Nb6FeSb2 in P-62m, #189 | DFT-HSE06 (remark: doubtful: the reference from which the result counts may be unsound) | formation energy from the elements -0.09 eV/atom
MnFe4Pt3 in Pmm2 | HSEsol (remark: not the ground state) | calculated Eg 0.00 eV
BaAg2SiS3Se in Cmc21, #36 | DFT-PBEsol (remark: doubtful) | average high-frequency dielectric constant 7.054 | orientationally averaged refractive index in the long-wavelength limit 2.656
MgHg2Zn3Te6 in P3m1, #156, -1.2% biaxial strain parallel to (10-10) | DFT-HSE06 | atomic volume 31.4 A^3/atom
Pd3Bi2Se2 in C2/m, #12, under uniaxial strain of +1.5% in the [001] direction | LAK | calculated Eg 0.00 eV; vs experimental value: unstrained Pd3Bi2Se2 (C2/m): band gap = 0 eV (a metal, no gap)
layered LiCrO2, under uniaxial strain of -1.6% in the [0001] direction | HSE03 (remark: not the ground state) | largest local spin magnetic moment μ_spin 2.869 μB; vs experimental value: unstrained LiCrO2 (R-3m): ordered moment = 2.68 μB (for Cr, give or take 0.13)
SrCu2O2 in I41/amd, #141, +2% biaxial strain in (100), no Poisson relaxation | rSCAN | calculated Eg (direct) 1.990 eV; vs experimental value: unstrained SrCu2O2 (I41/amd): band gap = 3.3 eV (298 K)
o-Zr3N4 | DFT-r2SCAN | formation energy from the elements -1.81 eV/atom
Hg3WN4 in I-42m, #121, under uniaxial strain of +2% in the [001] direction | vdW-DF3-opt2 | density of electronic states g(E) within roughly 0.2 eV on either side of the Fermi level 0.174 states/eV per atom
CaCo2AsP in I4mm, #107 | DFT-PBEsol | formation energy from the elements -0.80 eV/atom
Al3PAs2 in P-3m1 | DFT-PBEsol | bulk modulus B 95 GPa
CeSF in P4/nmm, #129, +1.5% biaxial strain parallel to (001) | DFT-r2SCAN (remark: doubtful: the average over energy may be far from the value at the Fermi level itself, and can even change the other way) | density of electronic states g(E) within roughly 0.2 eV on either side of the Fermi level 1.616 states/eV per atom
Ru2Co3Ni in Pm, #6, external pressure of 4.5 GPa | DFT-r2SCAN | calculated Eg 0.00 eV
Sc3Sb2Te in P63/mmc, #194 | DFT-PBEsol | formation energy from the elements -1.09 eV/atom
HFeOSe in Pm, #6, -3% biaxial strain parallel to (010) | DFT-PBEsol | atomic volume 12.1 A^3/atom
LaAlF6 in Fm-3m, #225, under uniaxial strain of -1% in the [110] direction | DFT-PBEsol | strain energy 0.256 meV/atom | longitudinal stress in uniaxial tension (+) or compression (−) -0.452 GPa